Calculated properties

crystal; space group; system; measured; theory; remark; result
wurtzite InP; -; Hg dopant on an In site, 1 in every 24 substituted; -; r2SCAN; doubtful; substitution energy 1.80 eV
Al3Ga5P8; Cm; S dopant on a P site (site 4 of 8), 1 in every 16 substituted; -; PET-OMat-S (machine-learned potential); -; substitution energy -0.15 eV
Al2In3PSb4(010) slab; Cm; film thickness 6.6 Å; -; HSE06; -; calculated smallest direct gap 1.080 eV
Zn7HgSeTe7; Pm; neutral Hg on the Zn site (site 2 of 7), 32-site supercell; -; r2SCAN; -; "mean outward shift of the defect site's first shell of neighbours 0.134 Å; largest shift of a host atom 0.184 Å"
Hf4TiN5; I4/m; (001) surface, 8.9 Å film; -; r2SCAN; -; surface energy 1.64 J/m²
Ge4Sn; C2/m; -; -; PBEsol; -; volume 25.0 Å³ per atom
TlThTe2Br; P21/m; -; -; r2SCAN+SOC; -; calculated band gap 1.71 eV
Ta2BaO6; P-31m; -; -; PBEsol; -; elastic Debye temperature 310.4 K
ScSnTe; P4/nmm; (101) surface, 11.1 Å film; -; HSE06; doubtful; work function 4.70 eV
CaCuAl; I4/mmm; -; -; PBEsol; -; "lattice constant a 4.301 Å; lattice constant c 13.64 Å; density 3.437 g/cm³; mean distance to the nearest neighbour 2.701 Å; shortest distance between two atoms 2.523 Å"
Ir2HfSc(100) slab; I4/mmm; film thickness 8.8 Å; -; PBEsol; -; calculated band gap 0.00 eV
Ti3GeC; Cmcm; -; -; PBEsol; -; volume 13.5 Å³ per atom
GaInCu6; P-6m2; Li dopant on a Cu site (site 1 of 2), 1 in every 36 substituted; -; HISS; -; density of states within about 0.4 eV of the Fermi level 0.226 states/eV per atom
Cu2Pt2Co(11-20) slab; R3m; film thickness 5.3 Å; -; r2SCAN; -; work function 4.80 eV
ZnPdLa; P31m; Y dopant on a La site, 1 in every 9 substituted; -; BEEF-vdW; doubtful: it includes the strain energy of another functional's geometry; substitution energy 0.00 eV
VTaO5; Pnma; Re dopant on a Ta site, 1 in every 4 substituted; -; PBEsol; doubtful; substitution energy 5.03 eV
CuCo6(001) slab; C2/m; film thickness 22.0 Å; -; PBEsol; -; surface energy 3.02 J/m²
Au4InSnSb2; I4/mmm; (100) surface, 8.5 Å film; -; MS-B86bl; -; calculated band gap 0.00 eV
BaH4O2Br2(001) slab; C2/c; film thickness 11.4 Å; -; r2SCAN+D3(BJ)-ATM; -; electron affinity 1.58 eV
Fe2P; Pnma; -; Fe2P (P-62m): ordered moment 0.92 μB (single crystal, for Fe, 77 K, polarized neutron diffraction at liquid-nitrogen temperature); PBEsol; -; "density of states within about 0.4 eV of the Fermi level 1.013 states/eV per atom; spin polarisation near the Fermi level -1.88 %; largest spin moment on one atom 1.386 μB"
AgCaGe2; Pnma; Y dopant on a Ca site, 1 in every 8 substituted; -; rev-vdW-DF2; -; density of states within about 0.4 eV of the Fermi level 0.273 states/eV per atom
MgO; Ibam; P dopant on an O site (site 2 of 3), 1 in every 24 substituted; -; r2SCAN; -; "lattice constant a 6.195 Å; lattice constant b 21.55 Å; lattice constant c 4.246 Å; mean distance from the doped site to its 5 nearest neighbours 2.345 Å; change in volume per atom 4.526 %"
La2SeF2Cl2; R-3m; two-dimensional crystal, layer count 1; -; rVV10; -; hole mass (harmonic mean over directions) 0.624 m_e
B2 VRu; Pm-3m; Zn substituting for V, 1 in 16; -; r2SCAN; -; substitution energy -0.92 eV
La2Ba2SbAs; Cmcm; -; -; PET-OMat-S (machine-learned potential); -; "shear modulus (Hill average) 15.30 GPa; Young's modulus (Hill average) 39.18 GPa; highest zone-centre vibration of the computed cell 115.9 cm⁻¹; energy of mixing from BaLaSb and BaLaAs in the I4/mmm structure 11.75 meV/atom; Poisson's ratio (Hill average) 0.280; longitudinal speed of sound in a polycrystal 2.977 km/s"
Ti4C3Bi; P63/mmc; As dopant on a Bi site, 12.5% As doping; -; r2SCAN; -; "lattice constant a 3.165 Å; lattice constant c 23.52 Å; mean distance from the doped site to its 12 nearest neighbours 3.034 Å; change in volume per atom -1.187 %"
Hf6C5; R-3m; -; -; PBEsol; -; density of states within about 0.4 eV of the Fermi level 0.397 states/eV per atom
TiMoAg3Al3; Pmmm; -; -; AM05; -; density of states within about 0.4 eV of the Fermi level 0.727 states/eV per atom
VCa6S4O4; I4/mmm; -; -; r2SCAN; -; "density of states within about 0.4 eV of the Fermi level 0.185 states/eV per atom; spin polarisation near the Fermi level 100 %; largest spin moment on one atom 1.043 μB"
GaZnFe4(110) slab; C2/m; film thickness 7.0 Å; -; PBEsol; -; net moment 1.47 μB per atom
ZnAuHf4C2; P-6m2; -; -; PBEsol; -; bulk modulus 149 GPa
ZnTe; F-43m; Re substituting for Zn, 1 in 16; -; LDA; -; "net spin moment of the cell 0.999 μB; largest spin moment on one atom 0.629 μB"